Simulation summary

According to r2SCAN+D4, CuTe₂ in Pa3̄ has a cell volume per atom of 23.9 A^3/atom.
According to r²SCAN, CaIr in P63/mmc has a cell volume per atom of 24.2 A^3/atom.
Experimentally, Ta3Au (Pm-3n) has a volume of 17.78 Å³/atom (diffraction). At the r²SCAN level, Ta₃Au in P4mm shows a cell volume per atom of 17.8 A^3/atom.
At the r2SCAN+rVV10 level, Pa₂GeO₆ in Cc shows a cell volume per atom of 14.6 A^3/atom.
According to r2SCAN+U, Mo₇Si₁₅BAsO₄₈ in P1 has a cell volume per atom of 11.8 A^3/atom.
At the HSE level, NaBaLaWO₆ in Pc shows a cell volume per atom of 14.2 A^3/atom.
According to r2SCAN+rVV10, Li₆AcSb₃ in Immm has a cell volume per atom of 24.6 A^3/atom.
According to r2SCAN+U, FeB₇As₈O₃₂ in I4̄ has a cell volume per atom of 11.9 A^3/atom.